Crystal; Symmetry; Case; Functional; Remark; Result; experimental value
Mg4La4BiAs3O2; Amm2; same cell size and shape as Mg4La4BiSb3O2; optB86b-vdW; -; density of states within about 0.4 eV of the Fermi level 0.508 states/eV per atom; -
magnesium vanadium oxide (Mg2V2O7); P-1; (001) biaxial strain, ε_∥ = +3%, ε_⊥ = 0; hybrid DFT (HSE06); -; "mean distance to the nearest neighbour 1.752 Å; shortest distance from O to its first shell of neighbours 1.621 Å; longest distance from O to its first shell of neighbours 1.783 Å"; -
GeAs4S7; P-3m1; -; vdW-DF3-opt1; -; formation energy -0.2 eV/atom; -
Na2LiSbSe4; I-4; -; DD-r2SCANH; -; "onset of strong absorption (10 per μm) 3.574 eV; reflectance at 589 nm 15.62 %; refractive index at 589 nm 2.307; extinction coefficient at 589 nm 0.000; refractive index at 193 nm 2.592; extinction coefficient at 193 nm 1.705"; -
NbWMn2; Fm-3m; -; optB86b-vdW; -; formation energy 0.0 eV/atom; -
LaCu5; F-43m; -; PET-OMAD-S (machine-learned potential); without LO-TO splitting; highest zone-center phonon 269 cm-1; -
InAl2Sb3; Imm2; -; DFT (r2SCAN); -; theoretical smallest direct gap 1.267 eV; -
WTiSe3Te; P-3m1; -; r2SCAN+rVV10; -; volume 23 Å³/atom; -
ordered HfS0.5Se1.5; P3m1; -; DFT (r2SCAN); -; theoretical smallest direct gap 1.609 eV; HfS0.5Se1.5 (alloy, P-3m1): band gap = 1.35 eV (300 K, optical absorption edge)
Ti-W-Al compound Ti2WAl2; C2/m; (001) plane strained biaxially by +2.4%; DFT (r2SCAN); -; volume 16 Å³/atom; -
silver gold aluminum sulfide (AgAuAl2S4); P2221; -; TASK; -; electron effective mass 0.27 m_e; -
C10H14FeN4O12; P-1; under 4 GPa; rVV10; -; volume 8 Å³/atom; C10H14FeN4O12 (P-1) at ambient pressure: volume = 9.23 Å³/atom (292 K, diffraction)
ordered Mg0.5Hg0.25Zn0.25Se0.75S0.25; Cm; under 1.5 GPa; DFT-PBEsol; -; electron effective mass 0.13 m_e; -
ordered NaBr0.5I0.5; P4/mmm; -; DFT (LDA); -; volume 28 Å³/atom; -
Ir-Co-Al compound Ir4CoAl5; P4/mmm; (001) biaxial strain, ε_∥ = +2.4%, ε_⊥ = 0; DFT (r2SCAN); -; "density of states within about 0.2 eV of the Fermi level 0.185 states/eV per atom; spin polarisation near the Fermi level 25.45 %; largest spin moment on one atom 0.848 μB; mean in-plane stress, positive in tension 11.87 GPa"; -
strontium vanadium molybdenum oxide (SrV2MoO8); C2/m; (010) plane strained biaxially by -2.25%; DFT (r2SCAN); -; "longest distance from Mo to its first shell of neighbours 1.982 Å; strain normal to the (010) plane 2.355 %"; -
ReCl6; P-31m; -; rev-vdW-DF2; -; "density of states within about 0.2 eV of the Fermi level 0.654 states/eV per atom; spin polarisation near the Fermi level 57.96 %; largest spin moment on one atom 0.759 μB"; -
Ag2FeCuAs2O8; P-4; -; DFT (LDA); -; "density of states within about 0.4 eV of the Fermi level 0.352 states/eV per atom; spin polarisation near the Fermi level -36.95 %; largest spin moment on one atom 3.688 μB"; -
Cd3Cu2O5; Immm; -; DFT (r2SCAN); -; "density 7.598 g/cm³; mean distance to the nearest neighbour 2.045 Å; lattice constant a 3.154 Å; lattice constant b 3.798 Å; lattice constant c 19.87 Å; mean distance from the Cd site to its first shell of neighbours 2.448 Å"; -
vanadium chromium telluride (V4CrTe4); I4/m; -; PET-OMat-S (machine-learned potential); -; volume 20 Å³/atom; -
nickel zinc oxide (Ni3ZnO7); R-3; (0001) plane strained biaxially by +1%; DD-RSH-CAM; -; theoretical band gap 2.9 eV; -
barium lanthanum magnesium sulfide (BaLa2MgS5); I4/mcm; +1% axial strain in the [110] direction; DFT-PBEsol; -; electron effective mass 0.46 m_e; -
hafnium zirconium vanadium nitride (Hf2ZrVN4); Pmmm; under 3 GPa; PBEsol+DMFT; -; theoretical band gap 0.0 eV; -
ZrSiC2; R3m; -; r2SCAN+rVV10; -; volume 14 Å³/atom; -
HfZrTaNbSn2; Ama2; -; BLYP; doubtful: it includes the strain energy of another functional's geometry; formation energy -0.1 eV/atom; -
copper zinc tin oxide (Cu2ZnSnO4); P-1; P-1 site ordering; DFT (r2SCAN); -; volume 12 Å³/atom; -
Nb-Ru-Ir-Cu compound NbRuIrCu; Pmmm; -; DFT (r2SCAN); -; longest distance from Nb to its first shell of neighbours 2.802 Å; -
rubidium vanadium fluoride (Rb2VF4); I4/mmm; magnetic configuration: parallel; DFT (LDA); -; volume 16 Å³/atom; -
ScNi2Cd; Fm-3m; -; r2SCAN+SOC; -; theoretical band gap 0.0 eV; -
Al3AsS3; Cm; -; MS2; doubtful; electron effective mass 0.41 m_e; -
Au-Ni compound Au3Ni5; I-4m2; -; MACE-MPA-0 (machine-learned potential); without LO-TO splitting; highest zone-center phonon 214 cm-1; -
vacancy-ordered double perovskite Cs2PtI6; -; (111) plane strained biaxially by +1.5%; HSE06@PBE; -; theoretical band gap 1.3 eV; unstrained Cs2PtI6 (Fm-3m): band gap = 1.3 eV (powder, experimental gap)